DFT results

Compound  Space group  System  Method  Remark  Top optical phonon [cm-1]  measured
trigonal Te  No. 154  ε_[11-20] = +1.6%, uniaxial  PBEsol+D3  without LO-TO splitting  131  unstrained Te (trigonal, P3121): highest zone-centre phonon = 140 cm⁻¹ (300 K, Raman scattering)